At the r²SCAN+U level, CuZnPtO₄ [No. 74] shows a Curie-Weiss temperature θ_CW of 3.7 K.

According to hybrid DFT (HSE06), chalcopyrite MgSiAs2 [I-42d] has a calculated band-gap energy of 1.81 eV. Measurements on it find an optical gap of 1.83 eV (at an unstated temperature).

According to DFT (r2SCAN), YAgIn₂ [No. 139] has an average Bader charge of Y of 1.55 e, an average Bader charge of Ag of -0.74 e and an average Bader charge of In of -0.41 e.

According to DFT (r2SCAN), VMo₂CoP₄ [No. 164] has a mean atomic volume of 13.6 Å³ per atom.

According to r²SCAN+U, Mg₃₀ZnFeO₃₂ [No. 123] has a net magnetic moment μ of 0.06 μB/atom.

At the DFT (r2SCAN) level, C14 TiZn2 [P63/mmc] shows a net magnetic moment μ of 0.46 μB/atom.

According to DFT (r2SCAN), KTl₂InF₆ [No. 14] has an electric field gradient V_zz at K of -1.70 ×10²¹ V/m², an electric field gradient asymmetry η at the potassium nucleus of 0.21, a magnitude of e²qQ/h at the K site of 2.48 MHz, a highest K NQR frequency of 1.25 MHz, an electric field gradient V_zz at Tl of 3.32 ×10²¹ V/m² and an electric field gradient asymmetry η at the thallium nucleus of 0.55.

At the r²SCAN+rVV10 level, TlGaBr₃ [No. 14] shows an electron occupation of the 6s subshell per thallium atom of 2.0, a thallium 6s band centre (filled states only, valence band top at zero) of -3.67 eV, an electron occupation of the 6p subshell per thallium atom of 0.8, an electron occupation of the 4s subshell per gallium atom of 1.1, a gallium 4s band centre (filled states only, valence band top at zero) of -6.22 eV and an electron occupation of the 4p subshell per gallium atom of 1.7.

At the DFT (r2SCAN) level, MgHfZr [No. 129] shows a volume-normalised absorption cross-section of a small spherical particle in water over 400–700 nm of 15 μm²/μm³ and a volume-normalised absorption cross-section of a small spherical particle in water over 700–1350 nm of 4.1 μm²/μm³.

At the r²SCAN+rVV10 level, Bi₃AsTe₂ [No. 15] (remark: metallic, and in good metals electrons carry most of the heat) shows a bulk modulus divided by modulus of rigidity of 3.62, a longitudinal elastic wave velocity (v_l) of 2.81 km s⁻¹, a transverse sound velocity of 1.26 km s⁻¹, a Debye sound velocity v_D of 1.43 km s⁻¹, a Debye temperature of 135 K and a minimum lattice thermal conductivity of 0.30 W/(m·K).

According to DFT (r2SCAN), MgPt₂Zn₆ [No. 12] has an avg. Bader vol. (Mg) of 5.2 Å³, an avg. Bader vol. (Pt) of 22.5 Å³ and an avg. Bader vol. (Zn) of 13.1 Å³.

According to DFT (r2SCAN), Ba₄PdO₆ [No. 167] has an electron effective mass in the ab plane of 4.2 m_e and an effective mass of electrons along the crystallographic c axis of 3.6 m_e.